First-principles data

## VLiF<sub>4</sub> in P2<sub>1</sub>/c
HSE results
calculated least direct gap: 3.58 eV

## scheelite-type WCaO<sub>4</sub>
r2SCANh results
calculated least direct gap: 5.53 eV
calculated band gap with spin-orbit coupling: 5.49 eV
density: 6.16 g/cm³
energy above competing phases: -138 meV/atom
experiment: density 6.06 g/cm³ (scheelite, 298 K)

## TlSeS in C2
HSE results
calculated least direct gap: 1.67 eV

## KGaTe2 in I-42d
HSE06+D3 results
calculated least direct gap: 2.17 eV
calculated band gap with spin-orbit coupling: 2.02 eV
density: 4.53 g/cm³
energy above competing phases: 77 meV/atom

## Mn<sub>2</sub>HgCuO<sub>6</sub> in P-1
HSEsol results
calculated least direct gap: 2.62 eV
calculated band gap with spin-orbit coupling: 2.62 eV
density: 7.52 g/cm³
energy above competing phases: 34 meV/atom

## Zn<sub>2</sub>HgMg<sub>2</sub>Se<sub>5</sub> in C2
HSE results
calculated least direct gap: 2.29 eV

## Zn<sub>2</sub>TeSe in R3m
HSE06+D3 results
calculated least direct gap: 1.58 eV
density: 5.64 g/cm³
energy above competing phases: 30 meV/atom
experiment: ZnSe0.5Te0.5 (alloy, F-43m): band gap 2.12 eV

## ilmenite-type MgGeO<sub>3</sub>
r2SCANh results
calculated least direct gap: 6.06 eV
density: 5.01 g/cm³
energy above competing phases: 9 meV/atom
experiment: density 4.97 g/cm³ (ilmenite); MgGeO3 (Pbca): optical gap 5.68 eV (polycrystal, 295 K, diffuse reflectance)

## inverse spinel Mg2SnO4 in Imma
HSE results
calculated least direct gap: 4.53 eV
calculated band gap with spin-orbit coupling: 4.53 eV
density: 4.77 g/cm³
energy above competing phases: 10 meV/atom
experiment: Mg2SnO4 (Fd-3m): density 4.74 g/cm³

## Sr-åkermanite (MgSr<sub>2</sub>Si<sub>2</sub>O<sub>7</sub>)
HSE results
calculated least direct gap: 6.67 eV

## GaCdPS in R3m
HSE06+D3 results
calculated least direct gap: 2.33 eV
density: 4.67 g/cm³
energy above competing phases: 37 meV/atom

## In<sub>2</sub>Zn<sub>5</sub>Te<sub>8</sub> in I-4m2
HSE results
calculated least direct gap: 1.48 eV

## cubic perovskite ZnRbF<sub>3</sub> in Pm-3m
HSE results
calculated least direct gap: 7.69 eV

## PrBi3Se6 in P21/m, no. 11
HSE results
remark: 4f levels left out
calculated least direct gap: 1.35 eV

## Dy<sub>14</sub>Pb<sub>3</sub>S<sub>24</sub> in C2
HSE results
remark: 4f levels left out
calculated least direct gap: 2.91 eV
calculated band gap with spin-orbit coupling: 2.76 eV

## BiPbO<sub>2</sub>I in I4mm
HSE results
calculated least direct gap: 3.06 eV

## K2GeF6 in P-3m1
HSE results
calculated least direct gap: 8.65 eV
density: 3.32 g/cm³
energy above competing phases: -57 meV/atom
experiment: density 3.32 g/cm³

## Ga<sub>2</sub>InTe<sub>3</sub> in C2/m
r2SCANh results
calculated least direct gap: 1.89 eV
calculated band gap with spin-orbit coupling: 1.79 eV
density: 5.20 g/cm³
energy above competing phases: 18 meV/atom

## Bi<sub>2</sub>O<sub>5</sub>S in P1
HSE results
calculated least direct gap: 3.82 eV

## GaGd<sub>2</sub>SbO<sub>7</sub> in Imma
HSE results
calculated least direct gap: 4.23 eV

## orthorhombic inverse perovskite Sr<sub>3</sub>SiO
HSE results
calculated least direct gap: 0.76 eV
density: 3.98 g/cm³
energy above competing phases: -13 meV/atom
experiment: band gap 0.84 eV (powder, diffuse reflectance)

## NaCuSe2 in Pnnm
HSE results
calculated least direct gap: 1.47 eV

## Pd<sub>2</sub>CoF<sub>9</sub> in P-3
HSE results
calculated least direct gap: 1.80 eV

## Aurivillius-phase Ta<sub>2</sub>Bi<sub>2</sub>SrO<sub>9</sub> in Cmc2<sub>1</sub>
HSE results
calculated least direct gap: 3.79 eV
experiment: band gap 3.94 eV (photoconductivity)